## B2PSb (Pmc21, orthorhombic)
PBEsol+D3(BJ) results
remark: doubtful: the gap is so narrow that the bands may be inverted
effective mass of electrons: 0.28 mₑ

## MgPb2S4Sn (C2/m, monoclinic)
DFT-r2SCAN results
hole effective mass (harmonic mean over directions): 0.265 mₑ

## BCCoSc (Pmm2, orthorhombic), superlattice, 1/1 stacking
DFT-r2SCAN results
bulk modulus K: 161 GPa

## Hf2Pt3Rh3Zr4 (Pmmn, orthorhombic), superlattice, 2/2 stacking
DFT-PBEsol results
calculated band gap: 0.00 eV

## GeMg2O6Sn (Amm2, orthorhombic), superlattice, 2/2 stacking
DFT-r2SCAN results
mean atomic volume: 10.0 Å3/atom

## CoCr2Fe4Ru (P-4m2, tetragonal), superlattice, 1/1 stacking
DFT-r2SCAN results
remark: doubtful
density of states within about 0.4 eV of the Fermi energy: 0.860 states/eV per atom
spin polarization around the Fermi energy: -38.54 %
largest local magnetic moment (spin contribution): 2.524 Bohr magnetons

## NaSe2Tm (R-3m, rhombohedral)
MACE-MPA-0 (machine-learned potential) results
GH: 24.78 GPa
Young's modulus E in the Hill approximation: 60.99 GPa
elastic stiffness c11: 86.20 GPa
elastic stiffness c12: 21.12 GPa
elastic stiffness c13: 18.67 GPa
elastic stiffness c33: 57.02 GPa

## 3R beta-CCuNS
revTPSS results
calculated band gap: 2.35 eV
expt.: band gap 3.6 eV (beta, hexagonal (rhombohedral), powder, UV-visible absorption)

## Hf2S7SnTeZr (Cm, monoclinic), superlattice, 1/1 stacking
rev-vdW-DF2 results
mean atomic volume: 23.9 Å3/atom

## hexagonal Si2Y
r²SCAN+D3(BJ)+SOC results
mean atomic volume: 18.8 Å3/atom
expt.: volume 17.53 Å³/atom (diffraction)

## BiCoIn2La (P4/mmm, tetragonal)
vdW-DF results
mean atomic volume: 28.1 Å3/atom

## Sr2Ag4ZnGe3 (P-4m2)
DFT-HSE06 results
mean atomic volume: 22.0 Å3/atom

## CNbTi (P3m1, trigonal), superlattice, 1/1 stacking
DFT-r2SCAN results
ρ: 6.246 g/cm^3
average nearest-neighbor distance ⟨dNN⟩: 2.153 Å
lattice parameter along the a axis: 3.083 Å
c lattice constant: 4.934 Å
average nearest-neighbor distance around Ti (CN = 3): 2.135 Å
average nearest-neighbor distance around Nb (CN = 3): 2.187 Å

## zinc-blende CGe
GFN1-xTB (tight binding) results
effective mass of electrons: 0.36 mₑ

## Ca4SeSr2Te5 (C2/m, monoclinic)
PET-OMAD-S+D3(BJ) (machine-learned potential) results
E_f: -1.77 eV atom⁻¹

## AlB2Cu2 (Cmmm, orthorhombic)
DFT-PBEsol results
density of states within about 0.4 eV of the Fermi energy: 0.299 states/eV per atom

## FeNi2V (P4/mmm, tetragonal)
PET-OMat-S (machine-learned potential) results
E_f: -0.19 eV atom⁻¹

## PdPtTe2 (P-6m2), 2 + 2 superlattice
SevenNet-l3i5 (machine-learned potential) results
E_f: -0.31 eV atom⁻¹

## C2InLu6Pb (P4/mmm, tetragonal), superlattice, 1/1 stacking
DFT-r2SCAN results
calculated band gap: 0.00 eV

## PtV5 (Cmmm, orthorhombic)
PET-OMat-S (machine-learned potential) results
bulk modulus K: 200 GPa

## wurtzite HgTe
DFT (LDA) results
mean atomic volume: 33.2 Å3/atom
expt.: HgTe (F-43m): volume 33.85 Å³/atom (diffraction)

## AgAuFrKTe2 (P3m1, trigonal), superlattice, 1/1 stacking
DFT-PBEsol results
GH: 14.69 GPa
Young's modulus E in the Hill approximation: 37.77 GPa
highest Gamma-point phonon wavenumber of the calculated cell: 147.8 1/cm
ν (Hill average): 0.285
polycrystalline longitudinal elastic wave velocity vl: 2.693 km/s
transverse sound velocity vt of the polycrystalline aggregate: 1.476 km/s

## Al2Ga2Se3STe2 (Pm), 2 + 2 superlattice
SevenNet-l3i5 (machine-learned potential) results
E_f: -0.65 eV atom⁻¹

## Ag2InGaO4 (P2/c), 2 + 2 superlattice
DFT-r2SCAN results
calculated band gap: 0.82 eV

## half-Heusler PtSbYb
SevenNet-l3i5 (machine-learned potential) results
E_f: -0.97 eV atom⁻¹

## CLa2MgN (Cmmm, orthorhombic), superlattice, 1/1 stacking
DFT-PBEsol results
calculated band gap: 0.00 eV

## GdGeSiZn2 (P4/mmm, tetragonal), superlattice, 1/1 stacking
MACE-MPA-0 (machine-learned potential) results
mean atomic volume: 18.4 Å3/atom

## ordered Sn0.5Ge0.5Te, 2D slab, parallel-stacked bilayer, Sn on top of Te
r²SCAN+rVV10 results
remark: doubtful
CBM depth below vacuum: 4.81 eV

## In2BrCl (Pmmn), 2 + 2 superlattice
DFT-PBEsol results
ρ: 4.393 g/cm^3
average nearest-neighbor distance ⟨dNN⟩: 3.141 Å
lattice parameter along the a axis: 4.510 Å
b-axis length: 6.415 Å
c lattice constant: 9.015 Å
average nearest-neighbor distance around Br (CN = 6): 3.238 Å

## CdInSi2Sr4 (Pmm2, orthorhombic), superlattice, 2/2 stacking
DFT (LDA) results
remark: doubtful: it includes the strain energy of another functional's geometry
E_f: -0.40 eV atom⁻¹

## MgAsP (I212121), 1 + 1 superlattice
MACE-MPA-0 (machine-learned potential) results
mean atomic volume: 22.7 Å3/atom

## AsCrMnP (Pm, monoclinic), superlattice, 1/1 stacking
DFT (LDA) results
magnetization M: 0.72 Bohr magnetons per atom